DFT results

[r²SCAN] ZrWO₄ (P2/c, No. 13): formation energy from the elements = -2.7 eV atom⁻¹
[r²SCAN+rVV10] Ag2GeSeS2 (Cmc21): formation energy from the elements = -0.3 eV atom⁻¹
[r²SCAN+rVV10] LiIO4·3H2O (P63mc): computed band gap = 2.9 eV
[r²SCAN] CaLa₂Bi₂ (P4/mbm, No. 127), (201) face: E_vac − EF = 3.1 eV
[r²SCAN] HoFeAl₅ (P4/mmm, No. 123) (remark: 4f moments left out): total magnetic moment per atom = 0.0 μ_B/atom
[r²SCAN] beta-sodium monouranate (Pbca, No. 61): formation energy from the elements = -2.8 eV atom⁻¹; vs observed: Na2UO4 (phase not stated): formation enthalpy = -1862 kJ/mol (298 K)
[r²SCAN] BaMg₃Si₄O₁₂ (C2, No. 5): mass per unit volume = 3.70 g/cm³, ΔE vs. competing phases = 76 meV atom⁻¹, crystal binding energy relative to isolated atoms = 6.04 eV atom⁻¹
[r²SCAN] Fe7Ni5 (P4/mmm): B0 = 188 GPa
[r²SCAN] YMnSi (P4/nmm, No. 129): volume = 19 Å^3/atom
[LDA] Sc₃RhC₄ (C2/m, No. 12), compare: mixture: V_LDA = 11.03 Å^3/atom, formation energy in the local density approximation = -0.617 eV atom⁻¹; vs observed: volume = 11.55 Å³/atom (diffraction)
[r²SCAN+U] manganese(II) phosphate (P2₁/c, No. 14) (remark: the magnetic order is undecided): largest atomic magnetic moment = 4.25 Bohr magnetons, μ0M = 0.37 T, E(lowest non-FM order) − E(FM) = -10 meV per magnetic atom
[the RPA on formation and cohesion (on r²SCAN's orbitals)] güggenite (Cu₂MgO₃): atomisation energy per atom within the random phase approximation (RPA) = 4.06 eV atom⁻¹, random-phase-approximation (RPA) formation energy = -1.52 eV atom⁻¹
[r²SCAN+rVV10] half-Heusler hafnium nickel tin (F4̄3m, No. 216), (110) face, spin-paired calculation: E_surf = 2.4 J m⁻²
[r²SCAN+U] LiNi₃O₄ (C2/m, No. 12): B0 = 179 GPa
[r²SCAN] Ti₅Rh (Cmcm, No. 63): B0 = 131 GPa
[r²SCAN] Y₂TiWO₈ (C2, No. 5): shear modulus μ = 70 GPa, Young modulus = 183 GPa